Calculations on Ag8 In3 Sn1 (space group R3m) (+1% uniaxial strain along [0001]) with r²SCAN+SOC yield a calculated band gap of 0.00 eV. With MACE-MPA-0 (machine-learned potential), we obtain for C2 Cr3 N4 Nb3 (space group P3m1) (remark: without LO-TO splitting) a top optical phonon of 579 cm⁻¹. With GGA-PBEsol, we obtain for Pd3 V1 (space group Fmmm) (-1% biaxial strain in the (001) plane) a longest distance from V to its first shell of neighbours of 2.717 Å and a strain normal to the (001) plane of 1.217 %. With HSE, we obtain for CaP2O4 (space group I4/mmm) a mean electron mass of 0.32 electron masses. Calculations on Al1 Bi1 Se1 (space group P21/m) with LDA yield a calculated band gap of 0.56 eV. Calculations on D022 titanium trialuminide with LAK yield a volume of 15.8 Å³ per atom. Calculations on B2PAs (space group I-42d) (-0.8% uniaxial strain along [001]) with TASK yield a hole mass (harmonic mean over directions) of 0.220 m_e. Calculations on Cu2 Ge1 S2 Te2 Zn1 (space group C2) with HSE yield a shortest distance from Cu to its first shell of neighbours of 2.317 Å and a longest distance from Cu to its first shell of neighbours of 2.319 Å. With HSE12s, we obtain for Pt2 Se5 Te3 V2 (space group P3m1) (spins ferromagnetic) a calculated band gap of 0.00 eV. With rSCAN, we obtain for Ge1 Rh5 (space group C2/m) a density of states within about 0.2 eV of the Fermi level of 1.131 states/eV per atom. With LDA, we obtain for half-Heusler TiPtGe (+1.5% uniaxial strain along [110]) a calculated smallest direct gap of 1.715 eV. With HSE, we obtain for Ag5 Al2 (space group I4/mmm) a bulk modulus of 98 GPa. With mBEEF, we obtain for Al1 Cd1 Mg6 (space group P4/mmm) (on the lattice of Mg6InAl) a density of states within about 0.2 eV of the Fermi level of 0.384 states/eV per atom. With HISS, we obtain for Bi5 S4 Si1 (space group I4/m) a density of states within about 0.2 eV of the Fermi level of 0.358 states/eV per atom. With r²SCAN-L, we obtain for B13 N2 (space group R-3m) a volume of 7.2 Å³ per atom. As measured, it has a volume of 7.00 Å³/atom (297 K, diffraction). With GGA-PBEsol, we obtain for Al1 Cu1 Nd1 (space group P-62m) a volume of 19.3 Å³ per atom. With SevenNet-0 (machine-learned potential), we obtain for CaBeAsH (space group P3m1) (on the lattice of CaBePH) an elastic constant C44 of 42.08 GPa, a Poisson's ratio (Hill average) of 0.283, a longitudinal speed of sound in a polycrystal of 5.887 km/s, a transverse speed of sound in a polycrystal of 3.237 km/s and an elastic Debye temperature of 448.2 K. With GGA-PBEsol, we obtain for 6H-Ba3SrTa2O9 (+2.4% biaxial strain in the (0001) plane) a mean electron mass of 1.05 electron masses. With r²SCAN+D3(BJ), we obtain for S2 Se2 V1 Zr1 (space group P-6m2) a density of states within about 0.2 eV of the Fermi level of 0.195 states/eV per atom, a spin polarisation near the Fermi level of 58.42 %, a shear modulus (Hill average) of 18.45 GPa, a Young's modulus (Hill average) of 48.54 GPa, an elastic constant C11 of 125.7 GPa and an elastic constant C12 of 40.35 GPa. Calculations on Ba1 O3 P1 (space group Fm-3m) with RPA@r²SCAN yield an energy of formation of -2.07 eV per atom. Calculations on Nb1 O6 Sr2 V1 (space group C2/m) (no spin) with r²SCAN yield a calculated band gap of 0.00 eV. Calculations on As1 Ir1 La1 (space group I41md) (-4.5% uniaxial strain along [100], other dimensions held) with r²SCAN yield a mean distance to the nearest neighbour of 2.671 Å, a shortest distance from La to its first shell of neighbours of 3.154 Å and a longest distance from La to its first shell of neighbours of 3.316 Å. With GGA-PBEsol, we obtain for Al4 Cu1 Mo2 Ni1 (space group Amm2) an energy of formation of -0.23 eV per atom. Calculations on Cr1 Fe2 N1 Zn1 (space group P4/mmm) with GGA-PBEsol yield an energy of formation of -0.23 eV per atom. With HSE06+D3, we obtain for As1 S2 (space group C2/m) a volume of 23.5 Å³ per atom. With HSE12s, we obtain for C4 O1 S5 (space group Pc) (at 8 GPa) a mean electron mass of 1.28 electron masses. Calculations on Al1 Co1 Pt1 Ti1 (space group Pmma) (+1.5% uniaxial strain along [010]) with SevenNet-0 (machine-learned potential) yield a volume of 14.1 Å³ per atom. With N12-SX, we obtain for Cu1 Lu1 S1 Se1 (space group C2/m) a calculated smallest direct gap of 2.020 eV. Calculations on Al2 Cu1 Ti2 (space group I4mm) (-1% biaxial strain in the (001) plane) with PET-MAD-S 1.6 (machine-learned potential) yield an energy relative to the unstrained cell of 1.301 meV/atom and a mean in-plane stress, positive in tension of -1.464 GPa. Calculations on Co2 Cu2 O6 Te1 (space group C2/m) with SOGGA yield a net moment of 0.54 μB per atom. Calculations on Al1 Mn2 Pb1 (space group P4/mmm) with r²SCAN (remark: doubtful: the cells may differ in a second way, such as a distortion that only some of them made, so their differences needn't come from the stated change) yield an energy of formation of 0.07 eV per atom. Calculations on Pu1 Tl3 (space group Pm-3m) (+1.5% biaxial strain in the (111) plane) with TM yield a net moment of 0.00 μB per atom.